1. cesium manganese chloride (space group P63/mmc): r2SCAN+U+rVV10 atomic volume 27.7 Å³/atom; vs experiment: CsMnCl3 (R3m): volume 28.11 Å³/atom (diffraction)
2. Li2Mn3S4 (space group I-42m): r2SCAN atomic volume 20.1 Å³/atom